Formula; Space group; Method; Remark; Result; observed
geversite (PtSb2); -; GGA-PBEsol; -; energy of formation -0.49 eV per atom; formation enthalpy = -159.6 kJ/mol (powder, high-temperature direct synthesis calorimetry)
tellurobismuthite (Bi2Te3); -; MS2; -; "lattice constant a 4.368 Å; lattice constant c 31.734 Å"; a = 4.38, c = 30.5 Å (rhombohedral)
tetragonal scheelite BiVO4; I41/a; GGA-PBEsol; -; energy of formation -2.02 eV per atom; -
tetragonal ZrO2; -; GGA-PBE; -; electronic permittivity 5.48; electronic permittivity = 4.9 (tetragonal, average over directions)
NdGaO3; Pnma; MS2; -; "longitudinal speed of sound 6.24 km/s; transverse speed of sound 3.34 km/s; Debye temperature 490 K"; Debye temperature = 514.2 K (77 K, from elastic constants, ultrasonic elastic constants)
B2 CsI; -; B3LYP; -; static permittivity 10.3; static permittivity = 6.31 (298 K, at 1.6 kHz)
Sm4GaSbS9; Aea2; revPBE+D3; -; energy of formation -1.69 eV per atom; -
ErPt2 Laves phase; -; PBE+D3; -; lattice constant a 7.577 Å; a = 7.575 Å (diffraction)
dolomite CaMg(CO3)2; R-3, #148; MACE-MPA-0 (a learned potential that was trained on PBE), at its own relaxed structure and not DFT's; -; energy of formation -2.10 eV per atom; formation enthalpy = -2324.5 kJ/mol, or -2.4092 eV/atom (dolomite, 298 K)
monoclinic Cd1 Cu1 O6 Se2; P2_1/c, #14; revTPSS; -; spin moment of Cu 0.63 μB; -
orthorhombic Ag8 S6 Si1; Pna2_1, #33; GGA-PBEsol; it relaxed far from the starting structure; "lattice constant a 14.826 Å; lattice constant b 7.333 Å; lattice constant c 10.417 Å"; a = 15.024, b = 7.428, c = 10.533 Å (diffraction, on the paper's own axes)
hexagonal Os; P6_3/mmc, #194; rVV10; -; volume 14.7 Å³ per atom; volume = 13.99 Å³/atom (diffraction)